SrBaZrVO6 [#216]
functional: PBEsol
near-Fermi-level density of states (DOS, window half-width ≈ 0.2 eV): 0.327 states/eV per atom
spin polarization ratio near the Fermi energy: 87.53 %
largest local magnetic moment (spin contribution): 0.712 μ_B

PdCu2Al3 [#123], biaxial ε∥ = +1.6%, (001) plane
functional: HSE06
theoretical electronic band gap: 0.00 eV

CdZn7Te8 [#160]
functional: MACE-MPA-0 (machine-learned potential)
V/N: 30.7 Å^3/atom

YAlO2S [#99], biaxial ε∥ = -2.4%, (001) plane
functional: WC
theoretical electronic band gap: 3.22 eV

MnFe11Ag4Pd2Ni2 [#107]
functional: PET-OMat-S (machine-learned potential)
compression modulus: 101 GPa

Zn3HgSe2Te2 [#38]
functional: PET-OMat-S (machine-learned potential)
remark: without LO-TO splitting
ω_max(Γ): 180 cm-1

Ni8Zn [#139], uniaxially strained by +2% along [110]
functional: LDA
total magnetic moment per atom: 0.38 Bohr magnetons per atom

double perovskite LiLa2RuO6, uniaxially strained by -1% along [100]
functional: PET-OMat-S+D3(BJ) (machine-learned potential)
V/N: 12.2 Å^3/atom
measured: unstrained LiLa2RuO6 (P21/c): volume 12.20 Å³/atom (diffraction)